First-principles data

Formula  Space group  System  Method  Remark  Result  measured
tetragonal Ni<sub>4</sub>Cu<sub>5</sub>  I4/mmm, tetragonal  -  MACE-MPA-0 (machine-learned potential)  -  bulk modulus B<sub>0</sub> 151 GPa  -
pyrite-type PbO<sub>2</sub>  -  under uniaxial strain of +3% in the [111] direction  LDA  -  mean atomic volume 12.8 Å^3/atom  unstrained PbO2 (P42/mnm): volume = 13.88 Å³/atom (diffraction)
NpRh2Ge2  I4/mmm  +1% biaxial strain in the (110) plane  HSE06  -  electronic density of states near the Fermi level (within about 0.2 eV) 0.332 states/eV per atom; spin polarisation near the Fermi level 6.48 %; largest atomic spin magnetic moment 3.816 μB  -
K2NaLaF6  I4/m  +0.75% biaxial strain in the (001) plane  PBEsol  -  calculated electronic band gap 6.15 eV  -
cubic FrKLaAgCl<sub>6</sub>  F-43m, cubic  -  HSE06  -  calculated direct gap E<sub>g</sub>,dir 5.513 eV; median of the energy distribution of optical transitions 10.41 eV  -
monoclinic WMnSe<sub>4</sub>  C2/m, monoclinic  -  rev-vdW-DF2  -  mean bond length between the W site and its 6 nearest neighbours 2.541 angstrom  -
monoclinic MnSnS<sub>4</sub>  P2/m, monoclinic  spin-polarized, FM  rev-vdW-DF2  -  electronic density of states near the Fermi level (within about 0.4 eV) 0.276 states/eV per atom; spin polarisation near the Fermi level -23.63 %; largest atomic spin magnetic moment 2.796 μB  -
monoclinic Co<sub>3</sub>Ni<sub>3</sub>Cu  Cm, monoclinic  -  GAM  doubtful: it includes the strain energy of another functional's geometry  enthalpy of formation 0.06 eV per atom  -
perovskite RbCaH<sub>3</sub>  -  (001) biaxial strain, ε = +0.8%  HSE06  doubtful  hole effective mass (harmonic mean over directions) 1.786 m₀  -
rhombohedral Nb<sub>2</sub>Ru<sub>3</sub>Sn<sub>2</sub>  R3m, rhombohedral  shear strain of +0.75% between the [1-100] and [11-20] directions  r2SCAN  -  energy difference ΔE with respect to the unstrained lattice 0.273 meV/atom; shear component of the stress tensor 0.691 GPa  -
tetragonal Sr<sub>3</sub>Y<sub>2</sub>Cu<sub>2</sub>O<sub>5</sub>Se<sub>2</sub>  I4/mmm, tetragonal  same cell size and shape as Sr<sub>3</sub>Sc<sub>2</sub>Cu<sub>2</sub>O<sub>5</sub>Se<sub>2</sub>  r2SCAN  -  average nearest-neighbor distance ⟨d<sub>NN</sub>⟩ 2.322 angstrom; mean bond length between the Y site and its 5 nearest neighbours 2.101 angstrom  -
monoclinic CdHgZn<sub>2</sub>Se<sub>4</sub>  Pm, monoclinic  -  Stillinger-Weber (force field)  -  bulk modulus B<sub>0</sub> 60 GPa  -
In7GaSb5As3  P3m1  -  GAM  -  enthalpy of formation -0.05 eV per atom  -
BaZrAs2  P63/mmc  -  HSE06  -  calculated electronic band gap 0.00 eV  -
tetragonal MgInAlTe<sub>4</sub>  I-4, tetragonal  -  r2SCAN  -  bulk modulus B<sub>0</sub> 27 GPa  -
rutile VO2  P42/mnm  -2.25% uniaxial strain along [110], other dimensions held  r2SCAN  -  calculated electronic band gap 0.00 eV  unstrained VO2 (monoclinic): band gap = 0.6 eV (semiconducting phase, approximate value)
trigonal Hg<sub>2</sub>CdSeTe<sub>2</sub>  P3m1, trigonal  -  PET-MAD-S 1.6 (machine-learned potential)  -  stiffness matrix element C44 10.11 GPa; isotropic Poisson ratio (VRH) 0.367; longitudinal sound velocity v<sub>l</sub> (polycrystalline) 2.839 km/s; v<sub>t</sub> (polycrystal) 1.299 km/s; elastic-constant Debye temperature T<sub>D</sub> 135.4 K  -
tetragonal Fe<sub>3</sub>Co<sub>4</sub>Si  I4<sub>1</sub>/amd, tetragonal  -  r2SCAN  -  mass density 7.990 g/cm3; average nearest-neighbor distance ⟨d<sub>NN</sub>⟩ 2.439 angstrom; cell length a 5.627 angstrom; c 11.32 angstrom  -
rhombohedral LiBi<sub>2</sub>NbO<sub>6</sub>  R3, rhombohedral  -  r2SCAN  -  mean atomic volume 13.3 Å^3/atom  -
ScHf2VC4  P2/m  -  PET-OMAD-S (machine-learned potential)  -  enthalpy of formation -0.70 eV per atom  -
Fe2In  P-3m1  -  LDA  -  electronic density of states near the Fermi level (within about 0.2 eV) 0.635 states/eV per atom; Fermi-surface average of v<sub>F</sub> 4.157 10⁵ m/s; spin polarisation near the Fermi level -36.27 %; largest atomic spin magnetic moment 2.178 μB  -
rhombohedral AgTmS<sub>2</sub>  R-3m, rhombohedral  -  r2SCAN  -  calculated electronic band gap 0.00 eV  -
tetragonal CrPt<sub>4</sub>Ni<sub>3</sub>  I4/mmm, tetragonal  -  r2SCAN  doubtful  bulk modulus B<sub>0</sub> 223 GPa  -
tetragonal CaPt<sub>2</sub>AlSn  P4/nmm, tetragonal  -  r2SCAN  without LO-TO splitting  highest-frequency Γ mode without LO–TO splitting 309 cm⁻¹  -
CdSe  Cmcm  -  rev-vdW-DF2  -  mean atomic volume 25.1 Å^3/atom  CdSe (P63mc): volume = 28.05 Å³/atom (diffraction)
orthorhombic Ba<sub>4</sub>NiAgO<sub>8</sub>  Cmmm, orthorhombic  under uniaxial strain of +1% in the [100] direction  PET-OMat-S (machine-learned potential)  -  energy difference ΔE with respect to the unstrained lattice 0.555 meV/atom; uniaxial stress (+ tensile, − compressive) 1.108 GPa  -
hexagonal CHF<sub>3</sub>  P6<sub>3</sub>, hexagonal  at 8 GPa  B3PW91  -  calculated electronic band gap 12.92 eV  -
Hf4TiV  Amm2  -  HSE06  doubtful: it includes the strain energy of another functional's geometry  enthalpy of formation 0.02 eV per atom  -
monoclinic WZrTiSe<sub>6</sub>  Cm, monoclinic  -  r²SCAN+rVV10  -  mass density 6.544 g/cm3; average nearest-neighbor distance ⟨d<sub>NN</sub>⟩ 2.566 angstrom; cell length a 18.46 angstrom; b-axis length 3.543 angstrom; c 6.183 angstrom; β angle of the conventional unit cell 90.12 °  -
rhombohedral InGaS<sub>3</sub>  R3m, rhombohedral  -  r²SCAN+D3(BJ)  -  m<sub>e</sub>* 0.27 m₀  -
monoclinic C<sub>5</sub>FeO<sub>5</sub>  C2/c, monoclinic  at 3 GPa  HSE06+D3  -  calculated electronic band gap 4.74 eV  -
IrPtGe2Si2  R-3m  -1.2% biaxial strain in the (0001) plane  TM  -  electronic density of states near the Fermi level (within about 0.2 eV) 0.216 states/eV per atom  -